lithium metagermanate (Cmc2$_1$) | r2SCAN | volume 10.5 Å³/atom; vs measured: volume 10.66 Å³/atom (diffraction)
ordered BaSr$_{0.5}$Ca$_{3.5}$Mg (I4mm) | r2SCAN | calculated band gap 0.00 eV